DFT results

| Formula | Symmetry | System | Method | Remark | Result | experimental value |
|---|---|---|---|---|---|---|
| TiGaAs | P4/nmm, no. 129 | - | DFT (LDA) | - | volume 15.9 Å³ per atom | - |
| PtTe2 | Fd-3m, no. 227 | - | DFT-HSE06 | - | calculated band gap 0.32 eV | PtTe2 (layered 1T, P-3m1): band gap 0.5 eV (monolayer, scanning tunneling spectroscopy) |
| MgZn5O6 | P-3m1, no. 164 | - | r2SCAN+D4 | - | hole mass (harmonic mean over directions) 1.122 m_e | - |
| Ti3Pt4 | I4/mmm, no. 139 | uniaxial strain ε = +1.6% along [100] | DFT-PBEsol | - | volume 15.6 Å³ per atom | - |
| RuCu2Al2 | P3m1, no. 156 | - | DFT-PBEsol | - | lowest optical phonon at the zone centre (negative if imaginary) 134.8 cm⁻¹ | - |
| AgCu3In2 | P3m1, no. 156 | - | DFT-HSE06 | doubtful: it includes the strain energy of another functional's geometry | formation energy 0.14 eV per atom | - |
| TiRuCu4 | F-43m, no. 216 | - | DFT-PBEsol | - | bulk modulus 195 GPa | - |
| In2GaAl3Sb6 | P-4m2, no. 115 | - | DFT (LDA) | - | calculated smallest direct gap 0.283 eV | - |
| Ag2Al | Cmc21 | - | DFT-PBEsol | - | volume 16.5 Å³ per atom | - |
| ordered Cs0.5Na0.5H | R3m, no. 160 | - | DFT-r2SCAN | - | volume 22.0 Å³ per atom | - |
| Zr2NbC2 | C2/c, no. 15 | - | PET-OMat-S (machine-learned potential) | - | formation energy -0.72 eV per atom | - |
| Ag2Ge4Sb5As | Cm, no. 8 | - | DFT-PBEsol | without LO-TO splitting | highest zone-center phonon frequency 246 cm⁻¹ | - |
| LaY2O4I | P4/mmm, no. 123 | - | DFT-PBEsol | - | formation energy -3.23 eV per atom | - |
| ordered AlAs0.8Sb0.2 | I-4m2, no. 119 | - | MS1 | doubtful | mean electron effective mass 0.36 electron masses | - |
| WZrC2 | R-3m | - | r2SCAN+SOC | - | calculated band gap 0.00 eV | - |
| Ti2Pd2GeSi | R3m, no. 160 | (0001)-plane biaxial strain: +2.4%, cell clamped out of plane | DFT-r2SCAN | doubtful | mean electronic relative permittivity 20.41; long-wavelength refractive index (mean over directions) 4.518 | - |
| ZnCd4SSe4 | Imm2 | +4.5% shear strain between [100] and [010] | Stillinger-Weber (force field) | - | lowest optical phonon at the zone centre (negative if imaginary) 55.91 cm⁻¹ | - |
| ZnLa2SiO6 | R-3, no. 148 | - | DFT-PBEsol | without LO-TO splitting | highest zone-center phonon frequency 744 cm⁻¹ | - |
| fcc Ag | - | uniaxial strain ε = +1.6% along [111] | DFT-r2SCAN | - | volume 17.4 Å³ per atom | unstrained Ag (Fm-3m): volume 16.87 Å³/atom (diffraction) |
| LuPb | Cmcm | on the lattice of ScPb | DFT-HSE06 | without LO-TO splitting | highest zone-center phonon frequency 149 cm⁻¹ | - |
| NbPtSi | Pnma, no. 62 | - | DFT-PBEsol | - | calculated band gap 0.00 eV | - |
| Zn3S2Se | R3m | +1.5% biaxial strain in the (0001) plane | Stillinger-Weber (force field) | - | energy relative to the unstrained cell 3.823 meV/atom; mean in-plane stress, positive in tension 1.956 GPa | - |
| Ca2SeTe | P4/mmm | - | DFT-r2SCAN | - | density 4.027 g/cm³; mean distance to the nearest neighbour 3.092 Å; lattice constant a 4.373 Å; lattice constant c 6.184 Å; shortest distance from Ca to another atom 3.092 Å | - |
| BaPtZn | P6_3/mmc, no. 194 | uniaxial strain ε = +1% along [11-20] | PET-OMat-S (machine-learned potential) | - | volume 27.0 Å³ per atom | - |
| Ba8SiGe3O16 | Pm, no. 6 | - | SevenNet-0 (machine-learned potential) | - | highest zone-centre vibration of the computed cell 851.9 cm⁻¹; energy of mixing from Ba2SiO4 and Ba2GeO4 in the Pnma structure 2.018 meV/atom | - |
| RbAgGe2 | P4/mmm, no. 123 | - | DFT-r2SCAN | doubtful | mean electronic relative permittivity 4.868; long-wavelength refractive index (mean over directions) 2.206 | - |
| Ba2Sr2P2O | I4/mmm | -1% biaxial strain in the (001) plane | rSCAN | - | calculated band gap 0.84 eV | - |
| AlBAs2 | R3m, no. 160 | under biaxial strain of +1% in the (0001) plane | DFT (LDA) | - | calculated smallest direct gap 0.661 eV | - |
| Ga2AlN2Sb | P3m1, no. 156 | - | MACE-MPA-0 (machine-learned potential) | - | formation energy -0.42 eV per atom | - |
| SrGe2 | R-3m | - | HSEsol | - | calculated band gap 0.00 eV | - |
| LaScNi2Al4 | Amm2, no. 38 | - | DFT-PBEsol | without LO-TO splitting | highest zone-center phonon frequency 375 cm⁻¹ | - |
| ordered Ga0.8Al0.2Sb | I-4, no. 82 | - | DFT-HSE06 | without LO-TO splitting | highest zone-center phonon frequency 309 cm⁻¹ | - |